Q: What does HSE06+D3 give for CdZn<sub>4</sub>O<sub>5</sub> (space group I-4, no. 82)?
A: The calculated minimum direct band gap is 2.01 eV, the calculated band gap including spin-orbit coupling is 2.00 eV, the calculated density is 6.08 g cm⁻³ and the decomposition energy (negative if stable) is 36 meV atom⁻¹.

Task: estimate the HSE06 hybrid DFT result for TiGeO<sub>4</sub> (space group Cmmm, no. 65).
Answer: calculated minimum direct band gap 2.97 eV, calculated density 5.20 g cm⁻³ and decomposition energy (negative if stable) 24 meV atom⁻¹

Q: What does HSE06 hybrid DFT give for bismuth orthoborate (space group P2<sub>1</sub>/c, no. 14)?
A: The calculated minimum direct band gap is 4.43 eV.

Q: What does HSE06 hybrid DFT give for calcium zirconate (space group R-3, no. 148)?
A: The calculated minimum direct band gap is 6.60 eV, the calculated band gap including spin-orbit coupling is 6.56 eV, the calculated density is 4.37 g cm⁻³ and the decomposition energy (negative if stable) is 7 meV atom⁻¹.
Experimentally, CaZrO3 (perovskite type, Pnma) has a density of 4.621 g/cm³ (X-ray cell volume).

Q: What does HSE06 hybrid DFT give for orthorhombic perovskite NdLuO<sub>3</sub> (remark: 4f levels left out)?
A: The calculated minimum direct band gap is 6.24 eV.

Q: What does HSE06 hybrid DFT give for Zn<sub>3</sub>Mn<sub>2</sub>Ta<sub>4</sub>O<sub>16</sub> (space group P1, no. 1)?
A: The calculated minimum direct band gap is 3.29 eV.

Q: What does HSE06 hybrid DFT give for Na<sub>3</sub>ScCl<sub>6</sub> (space group P2<sub>1</sub>/c, no. 14)?
A: The calculated minimum direct band gap is 5.65 eV.

Task: estimate the HSE06 hybrid DFT result for skippenite (Bi2TeSe2) (space group R-3m).
Answer: calculated minimum direct band gap 1.25 eV
When Bi2TeSe2 (alloy, R-3m) is measured, the band gap is 0.25 eV (ARPES at 10-80 K).

Q: What does HSE06 hybrid DFT give for Na<sub>4</sub>HgSe<sub>3</sub> (space group Cc, no. 9)?
A: The calculated minimum direct band gap is 2.13 eV and the calculated band gap including spin-orbit coupling is 2.08 eV.

Task: estimate the HSE06 hybrid DFT result for V<sub>3</sub>Si<sub>2</sub>O<sub>8</sub> (space group P2<sub>1</sub>/c, no. 14).
Answer: calculated minimum direct band gap 1.71 eV, calculated density 3.94 g cm⁻³ and decomposition energy (negative if stable) 55 meV atom⁻¹

Task: estimate the HSE06 hybrid DFT result for Cd<sub>2</sub>Sn<sub>2</sub>SbP<sub>3</sub> (space group C2, no. 5).
Answer: calculated minimum direct band gap 0.77 eV, calculated band gap including spin-orbit coupling 0.71 eV, calculated density 5.10 g cm⁻³ and decomposition energy (negative if stable) 28 meV atom⁻¹

Task: estimate the HSE06 hybrid DFT result for SrSn<sub>3</sub>O<sub>4</sub> (space group P-62c, no. 190).
Answer: calculated minimum direct band gap 2.39 eV, calculated density 5.78 g cm⁻³ and decomposition energy (negative if stable) 81 meV atom⁻¹

Task: estimate the HSE06 hybrid DFT result for Y<sub>3</sub>AlSe<sub>6</sub> (space group Cmc2<sub>1</sub>, no. 36).
Answer: calculated minimum direct band gap 2.66 eV

Task: estimate the HSE06 hybrid DFT result for CsCr<sub>5</sub>S<sub>8</sub> (space group C2/m, no. 12).
Answer: calculated minimum direct band gap 2.07 eV

Q: What does HSE06 hybrid DFT give for ZrOTe (space group P4/nmm, no. 129)?
A: The calculated minimum direct band gap is 1.57 eV and the calculated band gap including spin-orbit coupling is 1.09 eV.

Task: estimate the HSE06 hybrid DFT result for SmInS<sub>3</sub> (space group Pmc2<sub>1</sub>, no. 26) (remark: 4f levels left out).
Answer: calculated minimum direct band gap 2.37 eV and calculated band gap including spin-orbit coupling 2.20 eV

Task: estimate the HSE06 hybrid DFT result for Ag<sub>2</sub>HgSiTeSe<sub>3</sub> (space group P1, no. 1).
Answer: calculated minimum direct band gap 1.58 eV

Q: What does HSE06 hybrid DFT give for Nb2SbO6F (space group Imma)?
A: The calculated minimum direct band gap is 3.36 eV and the calculated band gap including spin-orbit coupling is 3.02 eV.

Task: estimate the HSE06 hybrid DFT result for Cu<sub>2</sub>CdSnSe<sub>2</sub>S<sub>2</sub> (space group C2, no. 5).
Answer: calculated minimum direct band gap 0.88 eV and calculated band gap including spin-orbit coupling 0.85 eV

Task: estimate the HSE06 hybrid DFT result for MgCdZn2Te4 (space group I-42m).
Answer: calculated minimum direct band gap 2.21 eV

Q: What does HSE06 hybrid DFT give for BaSn<sub>2</sub>P<sub>2</sub> (space group R-3m, no. 166)?
A: The calculated minimum direct band gap is 0.19 eV.

Q: What does HSE06 hybrid DFT give for cubic zinc sulfide?
A: The calculated minimum direct band gap is 3.28 eV, the calculated density is 4.05 g cm⁻³ and the decomposition energy (negative if stable) is -604 meV atom⁻¹.
In the lab, it shows a band gap of 3.8 eV (sphalerite, p-type) and a density of 4.09 g/cm³ (α, cubic, 293 K).

Q: What does HSE06 hybrid DFT give for CaHf<sub>7</sub>O<sub>15</sub> (space group P1, no. 1)?
A: The calculated minimum direct band gap is 5.86 eV.

Q: What does HSE06 hybrid DFT give for MgV4O10 (space group P21/m)?
A: The calculated minimum direct band gap is 2.16 eV.

Q: What does HSE06 hybrid DFT give for scandium oxysulfide (space group P6<sub>3</sub>/mmc, no. 194)?
A: The calculated minimum direct band gap is 3.78 eV.

Q: What does HSE06 hybrid DFT give for BaCaSi (space group Pnma)?
A: The calculated minimum direct band gap is 0.66 eV and the calculated band gap including spin-orbit coupling is 0.66 eV.

Task: estimate the HSE06 hybrid DFT result for Pr<sub>3</sub>Si<sub>6</sub>N<sub>11</sub> (space group P4bm, no. 100) (remark: 4f levels left out).
Answer: calculated minimum direct band gap 4.06 eV

Q: What does HSE06 hybrid DFT give for BaMg2O3 (space group Immm)?
A: The calculated minimum direct band gap is 4.97 eV.

Task: estimate the HSE06 hybrid DFT result for Hf<sub>3</sub>SnO<sub>8</sub> (space group P-1, no. 2).
Answer: calculated minimum direct band gap 5.69 eV

Task: estimate the HSE06 hybrid DFT result for spinel CdIn2O4 (space group Fd-3m).
Answer: calculated minimum direct band gap 2.61 eV

Q: What does HSE06 hybrid DFT give for MgB<sub>2</sub>C<sub>2</sub> (space group I4/mcm, no. 140)?
A: The calculated minimum direct band gap is 2.02 eV.

Q: What does HSE06 hybrid DFT give for Mg<sub>4</sub>VO<sub>5</sub> (space group I4/m, no. 87)?
A: The calculated minimum direct band gap is 3.30 eV.